{"formula": "monoclinic MgHg₃RhNi", "sg": "C2/m, monoclinic", "xc": "hybrid DFT (HSE06)", "volume [Å³/atom]": 20.1}
{"formula": "WVMoCr", "sg": "P4mm", "xc": "DFT-PBEsol", "volume [Å³/atom]": 13.8}
{"formula": "Cr8Al3B", "sg": "P422", "xc": "MACE-MPA-0 (machine-learned potential)", "volume [Å³/atom]": 12.3}
{"formula": "NiO", "sg": "R-3m", "xc": "DFT (r2SCAN)", "volume [Å³/atom]": 9.0, "observed": "NiO (Fm-3m): volume 9.12 Å³/atom (diffraction)"}